- ordered Hf$_{0.5}$Zr$_{0.5}$ [P$\bar{6}$m2]: GGA-PBEsol near-Fermi-level density of states (DOS, window half-width ≈ 0.2 eV) 0.865 states/eV per atom, mean carrier speed at the Fermi energy 3.229 10⁵ m/s
- Cd$_{2}$Zn$_{6}$SeS$_{5}$Te$_{2}$ [Cmm2], +2% (001) biaxial strain: GGA-PBE unit-cell edge length a 8.329 Å, cell length b 8.354 Å, cell parameter along the c axis 11.31 Å, density ρ 4.692 g/cm^3, average nearest-neighbour interatomic distance 2.470 Å, shortest bond length from Cd to its first coordination sphere 2.576 Å
- YMnC [P4/nmm]: LDA computed band gap E$_{g}$ 0.00 eV
- BaSr$_{2}$Ti$_{3}$O$_{9}$ [P4/mmm], -1.6% (001) biaxial strain: r²SCAN computed minimum direct energy gap 2.534 eV
- costibite (CoSbS), -3% (100) biaxial strain: GGA-PBEsol unit-cell edge length a 3.667 Å, cell length b 4.644 Å, cell parameter along the c axis 5.582 Å, density ρ 7.434 g/cm^3, average nearest-neighbour interatomic distance 2.262 Å, shortest bond length from Sb to its first coordination sphere 2.406 Å; vs experimental value: CoSbS (Pmn21): a = 3.608, b = 4.873, c = 5.852 Å (diffraction, on the paper's own axes); unstrained CoSbS (marcasite type, Pmn21): density = 6.87 g/cm³ (298 K, ordered, mineral costibite, X-ray density)
- Na$_{4}$BaS$_{2}$I$_{2}$ [P4/mmm]: SCAN computed minimum direct energy gap 2.276 eV
- InGaO3 [R32]: GW (G₀W₀@PBEsol) computed minimum direct energy gap 2.824 eV; vs experimental value: InGaO3 (β-Ga2O3 type, C2/m): band gap = 3.3 eV (approximate)
- GeScSbS4 [I-4m2]: PET-OMat-S (machine-learned potential) average volume per atom 22.3 A^3/atom
- rutile MoO$_{2}$: r²SCAN net magnetization 0.67 Bohr magnetons per atom
- Zn$_{6}$S$_{5}$Te [P3m1]: Stillinger-Weber (force field) elastic modulus C$_{44}$ 24.24 GPa
- berndtite (SnS$_{2}$) [P$\bar{3}$m1]: LDA enthalpy of formation -0.50 eV/atom; vs experimental value: formation enthalpy = -36.7 kcal/mol, or -0.53 eV/atom (298 K)
- Ge3Si3N8 [P-6], -3% biaxial strain in the (0001) plane, other dimensions held: GGA-PBEsol average nearest-neighbour interatomic distance 1.735 Å